DFT results

CoH (cobalt monohydride) in Fm3̄m, #225 by PBE -> volume 6.4 Å³/atom
C11b molybdenum disilicide, at 8 gigapascals by PBEsol -> volume 12.8 Å³/atom [expt.: MoSi2 (I4/mmm) at ambient pressure: volume 13.42 Å³/atom (diffraction)]
Nb₂Ti₃C₂N₃ in Imm2, #44, -1.5% (001) biaxial strain by MACE-MPA-0 (machine-learned potential) -> volume 10.1 Å³/atom
MnNi in R3̄m, #166 by LDA -> volume 10.0 Å³/atom [expt.: MnNi (P4/mmm): volume 11.89 Å³/atom (diffraction)]
Ir (iridium) by PBE -> volume 14.5 Å³/atom [expt.: volume 14.15 Å³/atom (diffraction)]
SnTi₂BaS₆ in P4/mmm, #123 by PET-OMAD-S (machine-learned potential) -> volume 21.0 Å³/atom
TaIr₂VO₈ in Cmm2, #35 by PBEsol -> volume 10.7 Å³/atom
zincblende lead sulfide by PBEsol -> volume 34.9 Å³/atom [expt.: PbS (Fm-3m): volume 26.15 Å³/atom (diffraction)]
ZnMnTe₂ in R3m, #160 by PBEsol (remark: not the ground state) -> volume 29.2 Å³/atom
Ni₂Pt₂GeSi₃ in Pm, #6, -0.8% (001) biaxial strain by SevenNet-0 (machine-learned potential) -> volume 14.1 Å³/atom
HfZr in P-6m2, -3% biaxial strain in the (0001) plane by PET-OMAD-S (machine-learned potential) -> volume 21.3 Å³/atom
GeSi₃C₃Sn in P3m1, #156, +0.75% (101̄0) biaxial strain by PBEsol -> volume 14.1 Å³/atom
HfAl₂CaO₆ in Imm2, #44 by PET-OMat-S (machine-learned potential) -> volume 10.2 Å³/atom
PbMgLi₂ in P6₃/mmc, #194 by PBE -> volume 22.9 Å³/atom [expt.: PbMgLi2 (Fm-3m): volume 19.49 Å³/atom (diffraction)]
Al₃Ag in P4/mmm, #123 by LDA -> volume 15.8 Å³/atom
Sb₂S₃ (antimony trisulfide) in R3̄m, #166 by optB88-vdW -> volume 25.2 Å³/atom [expt.: Sb2S3 (Pnma): volume 24.25 Å³/atom (173 K, diffraction)]
D023 hafnium trialuminide, under uniaxial strain of +2% in the [001] direction by PBEsol -> volume 17.0 Å³/atom
LaSb₂ (lanthanum diantimonide) in Cmcm, #63, -0.5% (001) biaxial strain by CHGNet 0.3.0 (machine-learned potential) (remark: doubtful: it relaxed to a cell whose proportions differ from the given one's by over 8%) -> volume 30.2 Å³/atom
CuZnMg in Imma, #74 by LDA -> volume 14.0 Å³/atom
Pb2ScBiO6 in P4/mmm, at 6 GPa by PBE -> volume 14.1 Å³/atom
antiperovskite SnCa₃O by r²SCAN -> volume 22.4 Å³/atom [expt.: volume 22.59 Å³/atom (diffraction)]
SiGe3C4 in P-43m by GFN1-xTB (tight binding) -> volume 12.1 Å³/atom
InBP₂ in R3m, #160, -2.4% (0001) biaxial strain by PET-MAD-S 1.6 (machine-learned potential) -> volume 17.5 Å³/atom
Ga₂AlSb₃ in Imm2, #44, at 8 gigapascals by r²SCAN -> volume 26.0 Å³/atom
Rb2V2CrO7 in P-421m by PBE+U -> volume 19.5 Å³/atom
TaNb5N6 in Pmm2, +2% uniaxial strain along [100] by MACE-MPA-0 (machine-learned potential) -> volume 11.0 Å³/atom
Ti₈CN₃ in P2/m, #10, at 9 gigapascals by GFN1-xTB (tight binding) (remark: doubtful: it relaxed to a cell whose proportions differ from the given one's by over 8%) -> volume 11.8 Å³/atom
rutile germanium dioxide by revTPSS -> volume 9.3 Å³/atom [expt.: volume 9.23 Å³/atom (diffraction)]
Tl₃SbS₃ in R3m, #160, under uniaxial strain of +1.5% in the [112̄0] direction by SevenNet-0 (machine-learned potential) -> volume 30.3 Å³/atom
MgZnSSe in P3m1, at 1.5 GPa by SevenNet-0 (machine-learned potential) -> volume 22.8 Å³/atom
Ti₃WS₃Se₅ in Pm, #6 by vdW-DF -> volume 23.0 Å³/atom
Cs₂TeI₆ (cesium tellurium iodide) in Fm3̄m, #225, under uniaxial strain of -1% in the [111] direction by PBEsol -> volume 43.2 Å³/atom